Calculated properties

Compound; Space group; Case; Functional; Remark; Result; experiment
ReMn2CoO6; No. 2; -; PBE+U; -; "a-axis lattice constant 5.284 Å; b 5.408 Å; c 7.692 Å"; -
FeMnCaP2; No. 119; (001) biaxial strain, ε_∥ = +2%, ε_⊥ = 0; WC; -; "N(E) within ~0.2 eV of E_F 0.829 states/eV per atom; energy relative to the unstrained structure 11.95 meV per atom; mean in-plane stress (negative in compression) 6.494 GPa"; -
GeSi2N4; No. 74; -; GGA-PBEsol; -; theoretical bandgap 1.84 eV; -
NiAs-type CrSb; P63/mmc; +2% uniaxial strain along [11-20], other dimensions held; WC; -; "N(E) within ~0.2 eV of E_F 0.573 states/eV per atom; mean magnitude of the group velocity on the Fermi surface 4.539 10⁵ m/s; near-E_F spin polarization 33.82 %; maximum local spin moment 2.875 μ_B"; unstrained CrSb (P63/mmc): ordered moment = 2.7 μB (for Cr, 298 K, neutron diffraction)
AgNaO; P4/mmm; at 2.5 GPa; GGA-PBEsol; doubtful; N(E) within ~0.4 eV of E_F 0.101 states/eV per atom; -
Cu7Co2Fe3; No. 115; -; GGA-PBEsol; -; mean atomic volume 11.2 Å^3/atom; -
wurtzite LiBr; -; -; vdW-DF2; -; ΔE relative to the B1 phase -13.32 meV per atom; -
B2NP; Pmm2; at 1.5 GPa; LDA; -; theoretical min. direct gap 1.373 eV; -
SnZn2GeO6; No. 146; -; rigid-ion Morse (force field); without LO-TO splitting; top zone-centre optical mode 842 cm-1; -
PbCs2GeCl6; No. 123; -; LDA; doubtful: it includes the strain energy of another functional's geometry; heat of formation -1.66 eV per atom; -
Rh2YSi2; No. 139; pressure: 6 GPa; PBEsol+SOC; -; theoretical bandgap 0.00 eV; -
ordered ZnS0.5Te0.5; No. 115; (110) biaxial strain, ε_∥ = -2.25%, ε_⊥ = 0; GGA-PBE; -; electron effective mass 0.13 m_0; -
NaLaPb2O6; Amm2; -; vdW-DF-cx; -; heat of formation -1.73 eV per atom; -
rutile CoF2; -; biaxial ε_∥ = -2.4%, (001) plane; PBEsol+U; -; "maximum local spin moment 2.740 μ_B; energy relative to the unstrained structure 6.435 meV per atom; mean in-plane stress (negative in compression) -3.746 GPa"; unstrained CoF2 (P42/mnm): ordered moment = 2.57 μB (for Co, at a low temperature)
InSb; -; biaxial ε_∥ = -1.5%, (001) plane; GGA-PBEsol; -; "energy relative to the unstrained structure 3.459 meV per atom; mean in-plane stress (negative in compression) -0.934 GPa"; -
Cr3Si-type Nb3Si; -; -; GGA-PBEsol; -; "Voigt-Reuss-Hill Poisson ratio ν_VRH 0.298; longitudinal wave speed c_L in a polycrystal 6.354 km s⁻¹; transverse elastic wave velocity in the polycrystal 3.405 km s⁻¹; θ_D from elastic constants 447.4 K"; Debye temperature = 310 K (A15)
VWN2; No. 44; -; PET-OMat-S (machine-learned potential); -; heat of formation -0.82 eV per atom; -
ZnCo; No. 187; biaxial ε_∥ = +2.25%, (0001) plane; r²SCAN; -; "N(E) within ~0.2 eV of E_F 0.701 states/eV per atom; mean magnitude of the group velocity on the Fermi surface 4.036 10⁵ m/s; near-E_F spin polarization -63.30 %; maximum local spin moment 1.819 μ_B"; -
PtPdSe2S2; -; sheet, +0.5% uniaxial strain along a shortest lattice vector; MACE-MPA-0 (machine-learned potential); -; "energy relative to the unstrained structure 0.254 meV per atom; σ_2D (uniaxial, tensile positive) 0.298 N/m"; -
ordered AlAs0.5P0.5; No. 160; -; PBEsol0; -; theoretical min. direct gap 3.659 eV; -
CuAgRbBr4; No. 131; -; GGA-PBE; -; N(E) within ~0.4 eV of E_F 0.218 states/eV per atom; -
NbTa2PS10; No. 25; -; SevenNet-l3i5 (machine-learned potential); -; mean atomic volume 22.7 Å^3/atom; -
Ti2O3; No. 167; -; PW91; -; frequency of the lowest Γ-point optical mode (negative values denote imaginary frequencies) 202.1 cm-1; -
Cr3Si; Pm-3n; +4.5% shear strain between [110] and [001]; GGA-PBEsol; -; "mean nearest-neighbour distance 2.291 Å; shortest Si–X distance (X in the first shell) 2.467 Å; largest Si–ligand distance in the first coordination shell 2.525 Å"; -
NiAl7; C2/m; -2.25% biaxial strain in the (001) plane; GGA-PBEsol; -; mean atomic volume 14.6 Å^3/atom; -
RbCuGaN2; P-4m2; -; PET-OMat-S (machine-learned potential); -; frequency of the lowest Γ-point optical mode (negative values denote imaginary frequencies) 43.73 cm-1; -
MnKRb2F7; No. 127; -; r²SCAN; -; maximum local spin moment 2.820 μ_B; -
rhodochrosite (MnCO3); -; -; GGA-PBE; -; mean atomic volume 10.5 Å^3/atom; volume = 10.29 Å³/atom (295 K, diffraction)
ordered W0.5Mo0.5Te2; No. 164; (0001) biaxial strain, ε_∥ = +2%, ε_⊥ = 0; rev-vdW-DF2; -; "hole effective mass (harmonic mean over directions) 1.342 m_0; energy relative to the unstrained structure 9.380 meV per atom; mean in-plane stress (negative in compression) 2.915 GPa"; -
Hg2TeO3; No. 28; -; r²SCAN+D3(BJ); -; largest O–ligand distance in the first coordination shell 2.187 Å; -
Al5Sn; No. 12; -; SevenNet-0 (machine-learned potential); doubtful: it relaxed to a cell whose proportions differ from the given one's by over 8%; heat of formation 0.07 eV per atom; -
Ge2PBr; -; 2D slab, strained -2% along both in-plane axes; LDA; -; theoretical min. direct gap 1.229 eV; -